crystal & symmetry & system & observed & method & remark & result \\
\hline
HfTa2Ge2Si4 & - & (001) film, about 13 Å thick (on the ordered crystal's own axes) & - & PBEsol & - & lattice parameter along the a axis 4.871 Å; length of lattice vector b 8.412 Å; average nearest-neighbour interatomic distance 2.610 Å; thickness between the outermost atoms 11.42 Å \\
Bi₄SeTe₅ & - & sheet & - & PBEsol & - & lattice parameter along the a axis 4.294 Å; length of lattice vector b 7.440 Å; thickness between the outermost atoms 7.503 Å \\
MnCaSi & P4/nmm & Ga dopant on a Si site, 1 out of 8 & - & PBE & - & lattice parameter along the a axis 3.959 Å; c lattice constant 7.715 Å; average distance from the dopant site to its 4 nearest neighbors 2.507 Å; change in average atomic volume 0.915 % \\
W₂Se₃Te & Pmn2₁ & I dopant on a Se site (site 1 of 3), with 16.7% iodine & - & PBE+D3(BJ) & - & lattice parameter along the a axis 3.346 Å; length of lattice vector b 13.49 Å; c lattice constant 5.761 Å; average distance from the dopant site to its 3 nearest neighbors 2.821 Å; change in average atomic volume 3.337 % \\
BiCuOTe & P4/nmm & N dopant on an O site, with 12.5% nitrogen & - & r²SCAN & - & lattice parameter along the a axis 4.028 Å; c lattice constant 9.793 Å; average distance from the dopant site to its 4 nearest neighbors 2.278 Å; change in average atomic volume 1.490 % \\
Al₂GaSb₃ & Cm & Sn dopant on a Sb site (next to 2 Al and 2 Ga), 1 out of 15 & - & PBE & - & lattice parameter along the a axis 7.601 Å; length of lattice vector b 13.24 Å; c lattice constant 4.403 Å; average distance from the dopant site to its 4 nearest neighbors 2.660 Å; change in average atomic volume 0.057 % \\
BiSbS₃ & - & Ti dopant on a Bi site in a sheet, 1 out of 4 & - & PBE & - & lattice parameter along the a axis 3.972 Å; length of lattice vector b 6.804 Å; thickness between the outermost atoms 6.508 Å; average distance from the dopant site to its 6 nearest neighbors 2.543 Å; per-atom area change ΔA/A_0 -1.683 % \\
AlIn₅P₄As₂ & P3m1 & Sn dopant on an As site (next to 4 In), 1 out of 8 & - & r²SCAN & - & lattice parameter along the a axis 4.164 Å; c lattice constant 20.70 Å; average distance from the dopant site to its 4 nearest neighbors 2.728 Å; change in average atomic volume 0.871 % \\
CdSb₄ & P2₁/c & - & - & PBE & - & lattice parameter along the a axis 6.223 Å; length of lattice vector b 6.028 Å; c lattice constant 9.052 Å; density 5.864 g/cm³; average nearest-neighbour interatomic distance 2.877 Å; lattice parameter β (conventional cell) 90.60 ° \\
Hf₄SiCN₂ & C2/m & - & - & PBE & - & lattice parameter along the a axis 10.80 Å; length of lattice vector b 3.185 Å; c lattice constant 7.035 Å \\
Nb2AlC MAX phase & P63/mmc & - & a = 3.107, c = 13.888 Å (polycrystal, aluminium-poor samples) & PBEsol & - & lattice parameter along the a axis 3.088 Å; c lattice constant 13.85 Å \\
La₃Si₂N₃O₄ & Immm & F dopant on an O site (next to 5 La and 1 Si), with 12.5% fluorine & - & PBE & - & lattice parameter along the a axis 3.587 Å; length of lattice vector b 3.808 Å; c lattice constant 21.62 Å; average distance from the dopant site to its 6 nearest neighbors 2.679 Å; change in average atomic volume 2.082 % \\
Si5C4Ge & Cm & As substituting for C (site 3 of 4), 1 in 12 & - & r²SCAN & - & lattice parameter along the a axis 10.98 Å; length of lattice vector b 3.242 Å; c lattice constant 8.093 Å; average distance from the dopant site to its 4 nearest neighbors 2.291 Å; change in average atomic volume 5.111 % \\
AlB2N2P & Imm2 & - & - & PBEsol & - & lattice parameter along the a axis 2.662 Å; length of lattice vector b 2.928 Å; c lattice constant 13.91 Å; density 3.297 g/cm³; average nearest-neighbour interatomic distance 1.690 Å; closest atom–atom distance 1.572 Å \\
BN & P-6m2 & C substituting for N (site 2 of 2), 1 in 18 & - & r2SCAN+rVV10 & - & lattice parameter along the a axis 2.513 Å; c lattice constant 6.443 Å; average distance from the dopant site to its 3 nearest neighbors 1.504 Å; change in average atomic volume 0.726 % \\
Ba₂CsPI₂ & P6̄m2 & - & - & r²SCAN & - & lattice parameter along the a axis 4.715 Å; c lattice constant 13.87 Å \\
SnPbCs₂I₆ & Pmc2₁ & - & - & LDA & - & lattice parameter along the a axis 4.654 Å; length of lattice vector b 17.23 Å; c lattice constant 10.16 Å; density 5.516 g/cm³; average nearest-neighbour interatomic distance 3.229 Å; average distance from Sn to its 6 nearest neighbors 3.152 Å \\
Hg₂CdTe₃ & C2 & - & - & r²SCAN & - & lattice parameter along the a axis 7.826 Å; length of lattice vector b 4.801 Å; c lattice constant 10.50 Å \\
Pd5In3 & Pbam & Al substituting for In (next to 4 In and 8 Pd), 16.7% Al & - & PBE & - & lattice parameter along the a axis 5.695 Å; length of lattice vector b 11.21 Å; c lattice constant 4.226 Å; average distance from the dopant site to its 12 nearest neighbors 2.859 Å; change in average atomic volume -2.428 % \\
InTe & P6₃/mmc & biaxially strained by -1.2% in the (0001) plane & - & PBE+D3(BJ) & - & lattice parameter along the a axis 4.258 Å; c lattice constant 17.79 Å \\
Ta₂AsP & Imm2 & Hf dopant on a Ta site (next to 2 As and 4 P), 1 out of 18 & - & PBE & - & lattice parameter along the a axis 3.386 Å; length of lattice vector b 3.424 Å; c lattice constant 11.62 Å; average distance from the dopant site to its 6 nearest neighbors 2.622 Å; change in average atomic volume 0.667 % \\
Ir₂Th & Fd3̄m & La dopant on a Th site, 1 out of 8 & - & r²SCAN & - & lattice parameter along the a axis 7.678 Å; average distance from the dopant site to its 16 nearest neighbors 3.224 Å; change in average atomic volume 0.160 % \\
SnSiGe2 & P-4m2 & B substituting for Si, 25% B & - & r²SCAN & - & lattice parameter along the a axis 4.009 Å; c lattice constant 5.867 Å; average distance from the dopant site to its 4 nearest neighbors 2.188 Å; change in average atomic volume -4.814 % \\
ZnMgO₂ & P3m1 & Fe dopant on a Zn site, 1 out of 9 & - & PBEsol & - & lattice parameter along the a axis 3.271 Å; c lattice constant 5.131 Å; average distance from the dopant site to its 4 nearest neighbors 1.972 Å; change in average atomic volume 0.275 % \\
orthorhombic SnCd₂O₄ & - & - & a = 5.546, b = 9.888, c = 3.193 Å (diffraction, on the paper's own axes) & PBEsol & - & lattice parameter along the a axis 5.578 Å; length of lattice vector b 9.918 Å; c lattice constant 3.199 Å; density 7.647 g/cm³; average nearest-neighbour interatomic distance 2.132 Å; closest atom–atom distance 2.059 Å \\
Ge₅S₂Te₃ & Cm & Al dopant on a Ge site (site 5 of 5), with 20% aluminum & - & PBEsol & doubtful & lattice parameter along the a axis 7.081 Å; length of lattice vector b 3.964 Å; c lattice constant 16.40 Å; change in average atomic volume -2.677 % \\
A15 SnNb₃ & - & Zr dopant on a Nb site, with 16.7% zirconium & - & r²SCAN & - & lattice parameter along the a axis 5.352 Å; average distance from the dopant site to its 14 nearest neighbors 3.127 Å; change in average atomic volume 2.874 % \\
Mo2SSe3 & P3m1 & Cl substituting for S, 1 in 4 & - & PBE+D3(BJ) & - & lattice parameter along the a axis 3.247 Å; c lattice constant 12.56 Å; average distance from the dopant site to its 3 nearest neighbors 2.507 Å; change in average atomic volume 0.204 % \\
Sn₂STe & R3̄m & - & - & PBEsol & - & lattice parameter along the a axis 4.256 Å; c lattice constant 20.62 Å; density 6.117 g/cm³; average nearest-neighbour interatomic distance 2.947 Å; closest atom–atom distance 2.892 Å \\
TeSe & P3₂21 & - & - & PBE+D3(BJ) & - & lattice parameter along the a axis 4.169 Å; c lattice constant 11.13 Å \\
NbTiGe₄ & F222 & Ta dopant on a Ti site, with 16.7% tantalum & - & r²SCAN & - & lattice parameter along the a axis 5.020 Å; length of lattice vector b 8.706 Å; c lattice constant 8.815 Å; average distance from the dopant site to its 10 nearest neighbors 2.813 Å; change in average atomic volume 0.198 % \\
ZrCl₄ & P2/c & - & a = 6.361, b = 7.407, c = 6.256 Å (X-ray diffraction, on the paper's own axes), density = 2.8 g/cm³ (monoclinic) & PBE+D3(BJ) & - & lattice parameter along the a axis 6.300 Å; length of lattice vector b 7.371 Å; c lattice constant 6.195 Å; density 2.841 g/cm³; average nearest-neighbour interatomic distance 2.392 Å; lattice parameter β (conventional cell) 108.8 ° \\